Simulation summary

Y₂AuGe in Amm2 / r2SCAN-L / density of states within about 0.2 eV of the Fermi energy: 0.417 states/eV per atom / mean Fermi speed: 3.723 10⁵ m/s
Ni₃InSn₂ in P6/mmm, +3% biaxial strain parallel to (0001), zero out-of-plane strain / SG4 / density of states within about 0.2 eV of the Fermi energy: 0.385 states/eV per atom / elastic strain energy: 25.49 meV per atom / average in-plane stress (tensile positive): 7.564 GPa
CuSn2 in Pnnm / DFT (PBEsol) / density of states within about 0.2 eV of the Fermi energy: 0.380 states/eV per atom / Drude plasma energy ħω_p averaged over directions: 6.900 eV / bulk resistivity × MFP, directional mean: 11.50 10⁻¹⁶ Ω m²
CaInAl in P-62m / rev-vdW-DF2 (remark: doubtful) / density of states within about 0.2 eV of the Fermi energy: 0.386 states/eV per atom
Sc₂HfRu₂ in P3̄m1 / DFT (PBEsol) / density of states within about 0.2 eV of the Fermi energy: 0.631 states/eV per atom / arithmetic mean of the Voigt and Reuss shear moduli: 39.12 GPa / Hill Young's modulus EH: 106.3 GPa / second-order elastic constant C11: 190.8 GPa / second-order elastic constant C12: 99.22 GPa / second-order elastic constant C13: 102.9 GPa
HfTi₂O in Cmmm / AM05 / density of states within about 0.2 eV of the Fermi energy: 0.499 states/eV per atom / mean Fermi speed: 3.358 10⁵ m/s
SnPtSe4 in P2/m / DFT (r2SCAN) / density of states within about 0.2 eV of the Fermi energy: 0.325 states/eV per atom
Pb₂SiGe₃ in Cm / DFT (LDA) / density of states within about 0.2 eV of the Fermi energy: 0.062 states/eV per atom
ZrSi7 in Fm-3m / DFT (r2SCAN) (remark: doubtful) / density of states within about 0.2 eV of the Fermi energy: 0.365 states/eV per atom
VNi₅ in Cmmm / DFT (r2SCAN) / density of states within about 0.2 eV of the Fermi energy: 1.074 states/eV per atom
BaMnGe in P4/nmm, -3% biaxial strain parallel to (100), zero out-of-plane strain / DFT (LDA) / density of states within about 0.2 eV of the Fermi energy: 1.263 states/eV per atom / spin polarisation near the Fermi level: -36.21 % / max. atomic spin moment ms: 3.008 μ_B; vs measured: unstrained BaMnGe (P4/nmm): ordered moment = 3.7 μB (powder, for Mn, neutron diffraction)
MAX-phase Ta₂GaC, (0001) plane strained biaxially by -1.2% / WC / density of states within about 0.2 eV of the Fermi energy: 0.372 states/eV per atom